With HSE06, we obtain for Cs4AuCl3 [Pm-3m] a ΔEf of -1.63 eV/atom.

With HSE06, we obtain for Zr2RuHg [P4/mmm] (lattice fixed to that of Zr2RuZn) (remark: without LO-TO splitting) a maximum zone-center phonon frequency (no LO-TO splitting) of 253 cm⁻¹.

Calculations on CaNi2Si2N [I4/mmm] with MS2 (remark: doubtful: it includes the strain energy of another functional's geometry) yield a ΔEf of -0.69 eV/atom.

With optB86b-vdW+U, we obtain for BaSrCaFeO5 [Imm2] a magnetic moment of 0.44 Bohr magnetons per atom.

With PET-MAD-S 1.6 (machine-learned potential), we obtain for beta-WB (ε_[001] = -0.5%, uniaxial) a wavenumber of the lowest-lying optical phonon at the Brillouin zone centre (negative if imaginary) of 147.6 cm⁻¹.

Calculations on BaCaIr2Ge6 [Amm2] with r2SCAN yield a compression modulus of 94 GPa.

With HISS, we obtain for NiPt5Fe2 [I4/mmm] a computed band gap Eg of 0.00 eV.

Calculations on NiGeO3 [R3c] with LDA (remark: not the ground state; doubtful: it includes the strain energy of another functional's geometry) yield a ΔEf of -1.51 eV/atom.

With PET-OMAD-S (machine-learned potential), we obtain for BaMgAg [P-6m2] a ΔEf of -0.13 eV/atom.

With revTPSS, we obtain for GaAl2NP2 [Cm] (remark: doubtful: it includes the strain energy of another functional's geometry) a ΔEf of -0.59 eV/atom.

Calculations on YRhPtPd [Pmmm] (lattice fixed to that of ScRhPtPd) with r2SCAN yield an electron-phonon coupling constant λ of 0.356 and an average distance an electron travels between collisions at 300 K of 6.481 nm.

Calculations on SiAsS [P-1] (ε_[100] = +2.4%, uniaxial) with PET-MAD-S 1.6+D3(BJ) (machine-learned potential) yield a wavenumber of the lowest-lying optical phonon at the Brillouin zone centre (negative if imaginary) of 100.6 cm⁻¹.

With r²SCAN+rVV10, we obtain for Hf3Zr2TiAu3Cu3 [Cmm2] an atomic volume of 17.6 Å³ per atom.

Calculations on ScNi4Pb [Cmmm] with r²SCAN+rVV10 yield a D(E) averaged from about 0.2 eV below to about 0.2 eV above EF of 0.881 states/eV per atom.

Calculations on NbAg4 [I4/m] (-1% biaxial strain in the (001) plane) with PBEsol (remark: without LO-TO splitting) yield a maximum zone-center phonon frequency (no LO-TO splitting) of 190 cm⁻¹.

With r2SCAN, we obtain for InGaB3As5 [Cm] a mh* (harmonic average over directions) of 0.262 m_e, a frequency of the highest optical mode at Γ in the computed cell of 606.5 cm⁻¹ and a mixing enthalpy with respect to Imm2 InGa4As5 and Imm2 InB4As5 of 65.36 meV atom⁻¹.

With r2SCAN, we obtain for Ag2CdI4 [I-42m] (+1.2% biaxial strain in the (100) plane) a computed band gap Eg of 2.24 eV.

Calculations on ordered Zn0.2Cd0.8S0.2Se0.8 [Imm2] (under +3% shear between [100] and [010]) with Stillinger-Weber (force field) yield a wavenumber of the lowest-lying optical phonon at the Brillouin zone centre (negative if imaginary) of 56.19 cm⁻¹.

Calculations on spinel CdIn2O4 [Fd-3m] (+1% axial strain along [001] at fixed cross-section) with PBEsol yield a ΔE vs. the undeformed cell of 0.776 meV atom⁻¹ and a stress along the uniaxial loading direction (positive for tension) of 1.786 GPa.

With DSH, we obtain for MgZn3Te4 [Pm] a computed min. direct gap of 2.683 eV. When MgZn3Te4 (alloy, F-43m) is measured, the band gap is 2.4 eV (UV-vis-NIR transmittance).

With PBEsol, we obtain for Mg5Co [P4/mmm] an atomic volume of 19.1 Å³ per atom.

Calculations on Ga2AlAsTe3 [Cm] with HSE06 yield an atomic volume of 28.9 Å³ per atom.

With SCAN+rVV10, we obtain for MnGe2I6 [C2/m] (remark: doubtful) a me* of 1.36 m_e.

With PBEsol, we obtain for Cu2NiSiO4 [P2/m] (ε_[001] = +1.6%, uniaxial) a maximum local spin moment of 1.511 Bohr magnetons, a ΔE vs. the undeformed cell of 2.192 meV atom⁻¹ and a stress along the uniaxial loading direction (positive for tension) of 4.478 GPa.

With LDA, we obtain for Ga2SeTe2 [Cc] a me* of 0.14 m_e.

Calculations on AgNiP [F-43m] with PET-OMat-S (machine-learned potential) yield a wavenumber of the lowest-lying optical phonon at the Brillouin zone centre (negative if imaginary) of 138.1 cm⁻¹.

Calculations on Ba4H4AtCl3 [I4mm] with PBEsol yield a ΔEf of -1.52 eV/atom.

With PBEsol, we obtain for RbMgRhH6 [F-43m] a me* of 0.60 m_e.

Calculations on Cr2S3 [R-3c] with LC-ωPBE yield a maximum local spin moment of 2.952 Bohr magnetons. In the lab, Cr2S3 (β, R-3) shows an ordered moment of 1.36 μB (for Cr, 4.2 K, Cr II site).

Calculations on W2Nb2CN3 [Amm2] with r²SCAN+rVV10 yield a computed band gap Eg of 0.00 eV.

With SCAN+rVV10, we obtain for Bi2O2Se [I4/mmm] (under biaxial strain of +1.5% in the (110) plane) a ΔE vs. the undeformed cell of 3.934 meV atom⁻¹ and a direction-averaged in-plane stress σip (positive for tension) of 2.438 GPa.

With PET-MAD-S 1.6 (machine-learned potential), we obtain for ordered Sr0.5Ca0.5Mg2PAs [Cm] a compression modulus of 52 GPa.